Computed values

formula & space group & system & method & remark & result & lab value \\
\hline
monoclinic cobalt metavanadate & - & - & r2SCAN & - & mean atomic volume 11.2 Å^3/atom & CoV2O6 (C2): volume = 11.12 Å³/atom (diffraction) \\
Ru$_{2}$UPa & F$\bar{4}$3m & - & PBE & - & mean atomic volume 17.8 Å^3/atom & - \\
Bi$_2$FeAlO$_6$ & R3 & transition: Néel & r2SCAN linear response & - & Curie-Weiss temperature from linear response -86 K & - \\
Cs4PbMnTe4 & I-4 & - & PBE & - & formation energy -0.75 eV per atom & - \\
Ra2TiPoO6 & Fm-3m & - & r2SCANh & - & mean atomic volume 15.1 Å^3/atom & - \\
CrFe$_{3}$O$_{6}$ & C2 & - & r2SCAN linear response, Monte Carlo & - & T$_{C}$ (linear response) 611 K & - \\
famatinite Cu$_{3}$SbS$_{4}$ & I$\bar{4}$2m & - & HSEsol & - & calculated smallest direct gap 0.77 eV; calculated band gap including spin-orbit coupling 0.76 eV; calculated density 4.82 g/cm3; E$_{compound}$ − E$_{competing}$ phases -32 meV atom⁻¹ & band gap = 0.74 eV (famatinite, 298 K), density = 4.687 g/cm³ (famatinite, 298 K, mineral, pycnometric) \\
sulvanite copper niobium selenide & - & - & r2SCAN & - & energy to release solid Se 0.91 eV per Se atom; relative mass loss Δm/m$_{0}$ for the first Se removal step 31.6 % & - \\
B$_{5}$SeS$_{4}$ & P$\bar{1}$ & - & r2SCAN & - & calculated density 2.88 g/cm3; E$_{compound}$ − E$_{competing}$ phases 12 meV atom⁻¹; cohesion energy 4.95 eV per atom & - \\
Na3TaSe4 & Pmn21 & - & r2SCAN+rVV10 & - & calculated density 3.98 g/cm3; cohesion energy 3.93 eV per atom & - \\
iseite (Mo$_{3}$Mn$_{2}$O$_{8}$) & - & - & r2SCAN & the magnetic order is undecided & largest atomic magnetic moment 4.07 Bohr magnetons; μ_0M_s 0.00 T; E(lowest non-FM order) − E(FM) -20 meV per magnetic atom & ordered moment = 4.2 μB (for Mn, with the two Mn sites' moments constrained to be equal, at 2 K, by neutron diffraction, on a powder) \\
RhThGe & I4$_{1}$md & - & PBEsol & - & calculated bandgap 0.00 eV & - \\
GdNi8BeSi4 & I4/mcm & - & r2SCAN & - & mean atomic volume 11.8 Å^3/atom & - \\
CdKCsTe$_{2}$ & I$\bar{4}$m2 & - & HSEsol & - & calculated smallest direct gap 1.45 eV; calculated density 4.56 g/cm3 & - \\
hcp scandium trihydride & P6$_{3}$/mmc & - & r2SCAN & - & formation energy -0.60 eV per atom & - \\
Zr$_{2}$AgNaF$_{11}$ & P$\bar{1}$ & - & r2SCAN & - & mean atomic volume 14.9 Å^3/atom & volume = 14.99 Å³/atom (diffraction) \\
Co$_{2}$Mg$_{4}$GeO$_{8}$ & I4/mmm & - & r2SCAN+U & - & magnetization M 0.00 μB/atom & - \\
iron orthotitanate & C2/m & - & r2SCAN+U & - & largest atomic magnetic moment 3.48 Bohr magnetons; μ_0M_s 1.20 T & Fe2TiO4 (phase not stated): ordered moment = 4.2 μB (for Fe, 4.2 K); Fe2TiO4 (ulvöspinel, Fd-3m): saturation moment per atom = 0.029 μB (in a saturating field, approximate; weak net moment of a nominal antiferromagnet) \\
Ni$_{7}$Yb$_{2}$ & R$\bar{3}$m & - & r2SCAN & - & formation energy -0.25 eV per atom & - \\
Ir$_{3}$NiRe$_{2}$ & P$\bar{6}$2m & - & r2SCAN & - & shear modulus of elasticity 156 GPa; E-modulus 410 GPa & - \\
Cr$_{3}$NiLiS$_{6}$ & R3 & - & r2SCAN & - & mean atomic volume 16.1 Å^3/atom & - \\
CuEuSi & P6$_{3}$/mmc & - & r2SCAN & - & magnetization M 0.00 μB/atom & - \\
Fe$_{2}$Li$_{2}$OSe$_{3}$ & Pc & - & a test of r2SCAN's magnetic order (no splitting calculated) & - & HSE06 mean altermagnetic band splitting 0.000 eV & - \\
β-Zr$_{2}$N$_{2}$S & - & - & HSE06 & - & calculated smallest direct gap 2.62 eV; calculated density 5.59 g/cm3; E$_{compound}$ − E$_{competing}$ phases -177 meV atom⁻¹ & - \\